monoclinic Pu2Rb5F12 in C2/m, #12 by r²SCAN => magnetic moment 0.47 μB/atom
Mo13Cr3 in Amm2 by r²SCAN => states at the Fermi level per eV per atom of its element (Mo 4d) 0.31, states at the Fermi level per eV per atom of its element (Cr 3d) 0.46
monoclinic Pd2CoLa8 in C2/m, #12 by r²SCAN => plasma frequency 2.07 eV, rms Fermi velocity 2.54 ×10⁵ m/s, resistivity times mean free path 31.2 ×10⁻¹⁶ Ω m², lowest plasma frequency 1.81 eV, highest plasma frequency 2.36 eV, resistivity times mean free path along best axis 24.7 ×10⁻¹⁶ Ω m²
cubic spinel Zn2GeO4 in Fd-3m, #227 by HSE06 => calculated band gap 3.47 eV [measured: Zn2GeO4 (R-3): band gap 4.4 eV (powder, diffuse reflectance)]